When neutral interstitial H (H<sub>i</sub>) in Hg<sub>3</sub>Cs<sub>2</sub>Ge<sub>2</sub>S<sub>8</sub> [P-1] (30-atom simulation cell, with respect to the elemental phases) is calculated with LDA (remark: doubtful: it includes the strain energy of another functional's geometry), the E<sub>form</sub> is 1.0 eV. When a (100)-oriented surface of Pb<sub>2</sub>SeTe [Pmn2<sub>1</sub>] (6.8-Å-thick slab) is calculated with r2SCAN, the γ<sub>surf</sub> is 0.4 J m⁻². When MoWOsTe4 [P-1] is calculated with PBEsol+U (remark: doubtful: it includes the strain energy of another functional's geometry), the formation energy referenced to the P-1 phases of Mo<sub>2</sub>OsTe<sub>4</sub> and W<sub>2</sub>OsTe<sub>4</sub> is -9.178 meV/atom. We ran DD-RSH-CAM on AlBNP [P3m1] and found that its computed E<sub>gap</sub> is 2.3 eV. We ran HSEsol on a (110) film of CaLaS2 (about 12 Å thick ({100} on the underlying cubic axes), with Sr for the outermost Ca) and found that its average DOS within approximately ±0.2 eV of the Fermi level is 0.274 states/eV per atom. We ran PBEsol+SOC on Pd substituting for Ga (site 1 of 2) in CaGa4O7 [C2/c] (12.5% Pd) and found that its net μ<sub>spin</sub> per cell is 0.995 Bohr magnetons, its largest atomic spin magnetic moment is 0.512 Bohr magnetons and its largest absolute orbital contribution to an atom's magnetic moment is 0.154 Bohr magnetons. We ran r2SCAN+SOC on a neutral Au vacancy defect (VAu) in Zn<sub>3</sub>CuAu<sub>2</sub>Sc<sub>3</sub> [P31m] (27-atom simulation cell, with respect to the elemental phases) (remark: doubtful: it includes the strain energy of another functional's geometry) and found that its E<sub>form</sub> is 2.2 eV. When AgAu<sub>2</sub>Mn [I-4m2] is calculated with PBEsol, the average DOS within approximately ±0.2 eV of the Fermi level is 0.383 states/eV per atom, the avg. Fermi velocity v<sub>F</sub> is 6.977 10⁵ m/s, the spin polarization around the Fermi energy is -25.03 %, the shear modulus (VRH average) is 39.38 GPa, the E<sub>VRH</sub> is 108.4 GPa and the C11 is 173.5 GPa. We ran r2SCAN+SOC on a (100)-oriented surface of InPd<sub>2</sub>Y<sub>2</sub> [P4/mbm] (11.5-Å-thick slab) and found that its average DOS within approximately ±0.2 eV of the Fermi level is 0.562 states/eV per atom. We ran HSE06 on a neutral O vacancy in Ti3PtO [I4/mcm] (40-atom cell, from the pure elements) (remark: doubtful: it includes the strain energy of another functional's geometry) and found that its E<sub>form</sub> is 5.6 eV. When VCu<sub>3</sub>S<sub>2</sub>Se<sub>2</sub> [Cmm2] is calculated with r2SCAN, the harmonic mean of the directional hole effective masses is 0.635 m0. When a (100)-oriented surface of tin monosulfide [I4/m] (16.6-Å-thick slab) is calculated with PBEsol, the computed minimum direct band gap is 1.211 eV. Experimentally, bulk SnS (alpha-SnS, orthorhombic Pnma) has a smallest direct gap of 1.3 eV (single crystal, 300 K, spectroscopic ellipsometry).